| Compound | Symmetry | Case | Theory | Atomic volume [Å^3/atom] | lab value |
|---|---|---|---|---|---|
| CdZrAg | No. 194 | - | PET-MAD-S 1.6 (machine-learned potential) | 20.0 | - |
| RbBrF2 | No. 166 | - | PET-MAD-S 1.6 (machine-learned potential) | 27.0 | - |
| MgTe | No. 166 | uniaxial strain ∥ [11-20]: -1% | vdW-DF | 35.8 | unstrained MgTe (P63mc): volume = 32.42 Å³/atom (diffraction) |
| ZrTaFeAl3 | No. 160 | - | HSE06 | 16.1 | - |
| YRh2Zn3 | No. 191 | - | r²SCAN | 16.5 | - |
| Ge7STe6 | No. 166 | - | SevenNet-0 (machine-learned potential) | 26.1 | - |
| Y2PtAl | No. 38 | - | HSE06 | 23.7 | - |
| GaO | No. 44 | - | vdW-DF3-opt1 | 15.2 | - |